Simulation summary

La3LuSe6 (Pnnm), after r2SCAN+rVV10 structural relaxation by DD-RSH-CAM with spin-orbit coupling → calculated direct band gap 1.04 eV; vs measured: band gap = 1.26 eV (powder, diffuse reflectance)
CaF2 (calcium fluoride) (Fm-3m) by r²SCAN+D4 → C33 174 GPa, C44 36.0 GPa, C66 36.0 GPa; vs measured: C44 = 34.7 GPa (fluorite, single crystal, 293 K, ultrasonic), C66 = 33.8 GPa (fluorite, single crystal)
CdI2-type manganese diiodide, using the Hubbard-U-corrected r2SCAN-rVV10 structure by r²SCAN with its own U and V → spin moment of manganese 4.70 Bohr magnetons; vs measured: ordered moment = 4.6 μB (trigonal, for Mn, 1.3 K)
α-tin(II) sulfide by PET-MAD (a learned potential that was trained on r²SCAN), at its own relaxed structure and not DFT's → average volume per atom 25 Å3/atom; vs measured: volume = 24.31 Å³/atom (diffraction)
body-centered cubic vanadium by AM05 → K0 197 GPa; vs measured: bulk modulus = 161.9 GPa (isothermal)
rhombohedral bismuth(III) telluride by PBE0 → formation energy -0.3 eV/atom; vs measured: formation enthalpy = -77.4 kJ/mol (298 K)
Ca3Al2Si3O12 (Ia-3d) by RPBE → formation energy -2.8 eV/atom; vs measured: formation enthalpy = -6640 kJ/mol (grossular, 298 K)
DyNiSb (F-43m), at the r2SCAN geometry by HLE17 (remark: 4f levels left out) → calculated Eg 0.2 eV; vs measured: band gap = 0.13 eV (quoted experiment)